Simulation summary

[r2SCAN] D023 ZrAl3 in I4/mmm, (100) slab, t_film = 6.0 Å (remark: doubtful: it includes the strain energy of another functional's geometry): specific surface energy = 1.84 J/m2
[vdW-DF-cx] YCl3 in C2/m, ultrathin sheet, 2 layers thick (remark: doubtful): conduction-band effective mass = 1.48 m_e
[PBE] Si4CGe3 in Pm, S replacing C (S_C) (site 2 of 2), 1 in every 4 substituted (remark: doubtful): M_tot per cell = 0.384 μ_B, highest spin magnetic moment among all atomic sites = 0.024 μ_B
[SevenNet-0 (machine-learned potential)] NiCuAl2 in P4/mmm (remark: doubtful: it relaxed to a cell whose proportions differ from the given one's by over 8%): minimum optical phonon frequency ω_min at the Γ point (imaginary modes negative) = 70.81 cm^-1
[PBEsol] ordered AlP0.75As0.25 in Amm2: hole effective mass (harmonic mean over directions) = 0.302 m_e, highest phonon frequency at q = 0 for the cell used in the calculation = 426.4 cm^-1
[PBEsol] Au in Fm-3m: mean atomic volume = 17.0 Å³ per atom; vs measured: volume 16.88 Å³/atom (293 K, diffraction)
[PBE] Hg2ZnTeS2 in Imm2, (100) slab, t_film = 4.3 Å: EA = 3.93 eV
[LDA] 1T-CrTe2 in P-3m1, sheet, 4 layers: total magnetic moment per atom = 0.81 μ_B/atom
[LDA] CaC2 in I4/mmm, neutral Ca vacancy defect (Vac_Ca), 48-atom simulation cell, Ca-rich chemical potentials (remark: doubtful: it includes the strain energy of another functional's geometry): formation energy = 8.62 eV
[LDA] SiO2 in I41/amd, N substituting for O, 25% N: M_tot per cell = 1 μ_B, highest spin magnetic moment among all atomic sites = 0.536 μ_B
[HSE06] MoSn2 in P6_222, (0001) slab, t_film = 12.3 Å: calculated band gap = 0.00 eV
[PET-OMat-S (machine-learned potential)] ordered Ta0.5Nb0.5P in Imm2, (100) slab, t_film = 10.0 Å: specific surface energy = 2.59 J/m2
[r2SCAN] wurtzite AlP, neutral F interstitial (F_i), 36-atom supercell: maximum change in position of a host atom = 0.260 Å
[PBE] Cr2AgTe4 in I41/amd, Bi substituting for Ag, 1 in 4: M_tot per cell = 22.74 μ_B, highest spin magnetic moment among all atomic sites = 3.477 μ_B
[r2SCAN] BAlSb2 in R3m, (11-20) slab, t_film = 4.0 Å: calculated minimum direct energy gap = 1.342 eV
[r2SCAN] La5Sn3 in P63/mcm, neutral H interstitial, 32-atom cell: maximum change in position of a host atom = 0.015 Å